## Ir2Au (P-3m1), (01-12) surface
r2SCAN results
remark: perhaps lowered by a distortion
surface energy: 1.80 J/m²

## CaCd3Se4 (P-43m)
DD-r2SCANH with spin-orbit coupling results
calculated band gap: 2.51 eV

## (0 1 0)-oriented triclinic MoO₄Zn surface
r2SCAN results
surface energy: 0.43 J/m²

## ordered Sc₄.₅Al₁.₅N (P3̄m1, #164)
r2SCAN results
width of the hyperbolic range of photon energy: 0.00 eV
chroma C*: 2
lightness L*: 76
redness a*: 2
yellowness b*: -2
least plasma energy over polarisations: 1.77 eV

## Ag₂Au₃Ba (Cmcm, #63)
r2SCAN results
highest vibration at Γ, without the longitudinal shift: 193 cm⁻¹
lowest optical vibration: 41 cm⁻¹
frequency of Ba in step with its own copies: 73.7 cm⁻¹

## wurtzite GaN (P6₃mc, #186)
AMSET without the carriers' screening of phonons (r2SCAN's bands fitted to HSE06's, with spin-orbit coupling) results
share of polar phonons in the pure crystal's scattering of electrons at 600 K: 94 %
ratio of the best axis's peak power factor with electrons at 600 K by AMSET to the worst axis's at that doping: 1.1
peak power factor with electrons at 600 K by AMSET along the best axis: 4.2 μW/(cm K²)
conductivity with 10¹⁹ electrons per cm³ at 600 K by AMSET: 143 S/cm
mobility with 10¹⁹ electrons per cm³ at 600 K by AMSET: 89 cm²/(V s)

## orthorhombic MgGeN2 (Pna21), temperature: 300, mass of: Mg, mass: 72.6
Boltzmann equation in r2SCAN, with Mg's mass set to 72.6 results
share of the lattice thermal conductivity that is tunnelling between modes at 300 K by the Boltzmann equation in r2SCAN, with one element's mass changed: 0.41 %
share of the heat-carrying phonons' scattering that is by four-phonon collisions at 300 K by the Boltzmann equation in r2SCAN, with one element's mass changed: 2.6 %
free path beyond which half of the heat is carried at 300 K by the Boltzmann equation in r2SCAN, with one element's mass changed: 326.4 nm
lattice thermal conductivity along a at 300 K by the Boltzmann equation in r2SCAN, with one element's mass changed: 50.02 W/(m K)
lattice thermal conductivity along b at 300 K by the Boltzmann equation in r2SCAN, with one element's mass changed: 51.57 W/(m K)
lattice thermal conductivity along c at 300 K by the Boltzmann equation in r2SCAN, with one element's mass changed: 53.15 W/(m K)

## CaLaMg (P4/nmm, #129)
r2SCAN+rVV10 results
shear modulus: 17 GPa
Young's modulus: 42 GPa

## α-Bi₂O₅Se (Aem2, #39)
r2SCAN, without spin-orbit coupling, over all directions results
mean electron mass: 0.74 electron masses

## hexagonal Ge₅Y₃ (P6̄2c, #190)
r2SCAN results
volume: 21.5 Å³ per atom

## (1 3 0)-oriented Ag₄In₉Y₁₁ surface (Cmmm, #65)
r2SCAN results
surface energy: 1.13 J/m²

## RuPt8 (I4/mmm)
r2SCAN results
density: 20.09 g/cm³
energy above competing phases: -1 meV/atom
cohesive energy: 5.76 eV/atom
states at Fermi level: 0.92 per eV per atom

## O₆Sc₂Te (P4₂/mnm, #136), temperature: 300, grain: 20
r2SCAN results
lattice thermal conductivity along c at 300 K by the Boltzmann equation in r2SCAN: 18.80 W/(m K)

## wolframite-type FeO₄W
r2SCAN+U+rVV10 results
density: 7.54 g/cm³
energy above competing phases: -84 meV/atom
experiment: density 7.51 g/cm³ (ferberite, natural mineral)

## hexagonal Na₃P (P6₃/mmc, #194)
r2SCAN results
bulk modulus: 27 GPa
experiment: bulk modulus 26.5 GPa (hexagonal Na3As-type, powder, 300 K, XRD pressure-volume data)

## Bi₃Sc₄Se (R3̄m, #166)
r2SCAN+rVV10 results
net moment: 0.00 μB per atom

## O₄Y₂ (C2/m, #12), temperature: 300
Boltzmann equation in the hybrid HSE06 results
mean lattice thermal conductivity at 300 K by the Boltzmann equation in HSE06: 16.94 W/(m K)
lattice thermal conductivity in its worst direction at 300 K by the Boltzmann equation in HSE06: 15.13 W/(m K)
ratio of the best direction's lattice thermal conductivity to the worst's at 300 K by the Boltzmann equation in HSE06: 1.18
mean width of the phonons, as a share of their frequency, at 300 K by the Boltzmann equation in HSE06: 1.24 %
share of the lattice thermal conductivity that is tunnelling between modes at 300 K by the Boltzmann equation in HSE06: 1.16 %

## CHf₄N (Imma, #74)
Meep, on r2SCAN results
wire-grid extinction ratio at 365 nm: 18.6 dB
wire-grid transmittance at 365 nm: 64 %

## BaInGeH (P3m1)
r2SCAN results
energy of formation: -0.57 eV per atom

## (1 0 0)-oriented Au₂O₃Si surface (Cmcm, #63)
r2SCAN results
remark: may be polar
surface energy: 0.70 J/m²

## ReTi₂ (P3̄m1, #164)
r2SCAN results
ratio of the second-greatest to the greatest of the three principal plasma energies: 0.62
share of sunlight that a flat surface absorbs: 41 %
transmittance of daylight through a film 200 nm thick: 0.00 %
plasmonic quality −ε1/ε2 at 555 nm: 0.00
reflectance at 555 nm: 54 %
contrast of the reflectance between polarisations at 555 nm: 6 points

## BaSiP2 (I-42d), (101) surface
r2SCAN results
surface energy: 0.74 J/m²

## Cd3BeS4 (Pmn21)
r2SCAN results
volume: 22.1 Å³ per atom

## BeCuInSe₄Zn (I4̄, #82)
r2SCAN+rVV10 results
energy of formation: -0.69 eV per atom

## CoO₆Pt₃ (Cmmm, #65), temperature: 300, mass of: O, mass: 64.0
Boltzmann equation in the hybrid HSE06, with O's mass set to 64 results
remark: without scattering by spins
mean lattice thermal conductivity at 300 K by the Boltzmann equation in HSE06, with one element's mass changed: 19.63 W/(m K)
lattice thermal conductivity in its best direction at 300 K by the Boltzmann equation in HSE06, with one element's mass changed: 27.18 W/(m K)
lattice thermal conductivity in its worst direction at 300 K by the Boltzmann equation in HSE06, with one element's mass changed: 13.05 W/(m K)
ratio of the best direction's lattice thermal conductivity to the worst's at 300 K by the Boltzmann equation in HSE06, with one element's mass changed: 2.08
mean lattice thermal conductivity with one isotope of each element at 300 K by the Boltzmann equation in HSE06, with one element's mass changed: 19.77 W/(m K)
lattice thermal conductivity along a at 300 K by the Boltzmann equation in HSE06, with one element's mass changed: 18.64 W/(m K)

## CaAg4Al (Cmmm)
r2SCAN results
volume: 20.1 Å³ per atom

## CuLaSi (P6₃/mmc, #194), wavelength: 633, thickness: 10
PBEsol results
redness a* less yellowness b*: 4.3

## Al₂BNi₆ (Fm3̄m, #225)
PBEsol, at 300 K with vibrations results
volume at 300 K with vibrations by PBEsol: 10.71 Å³ per atom

## AlO₃Rb₃ (C2/m, #12)
DD-RSH-CAM with spin-orbit coupling results
calculated band gap: 6.47 eV

## CaN₂Th (R3̄m, #166)
r2SCANh results
net moment: 0.00 μB per atom

## P4S3 (Pnma)
r2SCAN+D4 results
shear modulus: 5 GPa
Young's modulus: 12 GPa

## Bi₂S₅Sn₂ (Pnma, #62)
HSE06 results
calculated least direct gap: 1.32 eV